Cr2B3 in Cmcm, no. 63 by LAK => density of states within about 0.2 eV of the Fermi level 0.541 states/eV per atom
paramontroseite VO2 in Pnma, no. 62, uniaxial strain ε = +2% along [001] by vdW-DF-C09 => calculated band gap 0.00 eV [experimental value: unstrained VO2 (phase not stated): band gap 0.6 eV (approximate value)]
RuNiAl in Cmcm, no. 63 by r2SCAN+rVV10 => density of states within about 0.2 eV of the Fermi level 0.861 states/eV per atom
Co8Ru in I4/mmm, no. 139 by r²SCAN (remark: doubtful: two programs disagree under PBEsol) => density of states within about 0.2 eV of the Fermi level 0.678 states/eV per atom, spin polarisation near the Fermi level -52.67 %
YScSe in P4/nmm, no. 129 by LDA => formation energy -1.21 eV/atom
CrRh3 in Pm-3m, no. 221, ↑↑ spin arrangement by HSE06 => magnetic moment 0.51 μB/atom
Nb8In in I4/mmm, no. 139 by HSE06 (remark: without LO-TO splitting) => highest zone-center phonon 247 cm-1
TaWMo4RhIr in Pmm2 by MACE-MPA-0 (machine-learned potential) => lowest optical phonon at the zone centre (negative if imaginary) 41.96 cm⁻¹
Ga5B3N7Sb in P3m1, no. 156 by HSE06 (remark: doubtful: it includes the strain energy of another functional's geometry) => formation energy -0.30 eV/atom
InGeP in P3m1, no. 156, under biaxial strain of -0.75% in the (0001) plane by SG4 => energy relative to the unstrained cell 1.317 meV/atom, mean in-plane stress, positive in tension -1.077 GPa
C13H9BrN2O2Se in P21/c, no. 14 by HSE06+D3 => volume 11.4 Å³/atom
WCoCu4 in F-43m, no. 216 by r²SCAN => calculated band gap 0.00 eV
1T-HfSe2 in P-3m1 by optB88-vdW (remark: without LO-TO splitting) => highest zone-center phonon 209 cm-1
Ba2Zn2Se3S in P1, no. 1 by r2SCAN0 => calculated band gap 3.73 eV
SbSO in I4/mmm by HSE06 (remark: doubtful) => calculated smallest direct gap 1.431 eV
CuHfN2 in I41/amd, no. 141 by AM05 => density of states within about 0.2 eV of the Fermi level 0.431 states/eV per atom
Ta7Li6 in R-3m, no. 166 by PET-OMAD-S (machine-learned potential) => lowest optical phonon at the zone centre (negative if imaginary) 51.88 cm⁻¹
Ba4CuO5 in I4/m, no. 87 by r²SCAN => magnetic moment 0.10 μB/atom
MnIr2Ga4 in R-3m, no. 166 by MACE-MPA-0 (machine-learned potential) => bulk modulus 143 GPa
N2O in Pnma by PET-OMAD-S+D3(BJ) (machine-learned potential) => volume 15.8 Å³/atom
SrMnNiGa2 in C2, no. 5 by HSE06 (remark: doubtful: it includes the strain energy of another functional's geometry) => formation energy -0.20 eV/atom
Sr2SnH8 in C2/m, no. 12 by HSE06 => calculated smallest direct gap 3.571 eV
SnCdSeTe in R3m, on the lattice of SnGeSeTe by rVV10 => density of states within about 0.2 eV of the Fermi level 0.119 states/eV per atom
low-cristobalite AlPO4 by SevenNet-0 (machine-learned potential) => formation energy -2.70 eV/atom [experimental value: AlPO4 (phase not stated): formation enthalpy -1733.8 kJ/mol, or -2.9949 eV/atom (single crystal, 298 K)]
Zn9Se8 in Fm-3m, no. 225 by SevenNet-l3i5 (machine-learned potential) (remark: without LO-TO splitting) => highest zone-center phonon 203 cm-1
Al5P4Sb in R3m, no. 160, uniaxial strain ε = -0.75% along [0001] by PBEsol => density of states within about 0.2 eV of the Fermi level 0.056 states/eV per atom, energy relative to the unstrained cell 0.526 meV/atom, uniaxial stress, positive in tension -0.979 GPa
Y3Ni2ZnAl3 in P-62m, no. 189 by r²SCAN => formation energy -0.55 eV/atom
BiS2 in C2/m, no. 12, uniaxial strain ε = -0.8% along [001] by r2SCAN+D3(BJ) => lattice constant a 15.80 Å, lattice constant b 4.024 Å, lattice constant c 11.32 Å, density 6.341 g/cm³, mean distance to the nearest neighbour 2.432 Å, shortest distance from Bi to its first shell of neighbours 2.619 Å
C3H6N10O3 in P1, no. 1, 2 GPa by rVV10 => volume 8.6 Å³/atom [experimental value: C3H6N10O3 (P1) at ambient pressure: volume 9.53 Å³/atom (296 K, diffraction)]
CdHg3MgTe5 in R3m, no. 160, 6 GPa by SevenNet-l3i5+D3(BJ) (machine-learned potential) => volume 30.9 Å³/atom
In2Si2O7 in C2/m, no. 12 by HISS+SOC => calculated band gap 5.77 eV
In6NP4As in P3m1, no. 156 by PBEsol => elastic constant C44 26.39 GPa, Poisson's ratio (Hill average) 0.314, Vickers hardness (empirical estimate) 4.386 GPa, longitudinal speed of sound in a polycrystal 4.549 km/s, transverse speed of sound in a polycrystal 2.369 km/s, elastic Debye temperature 273.2 K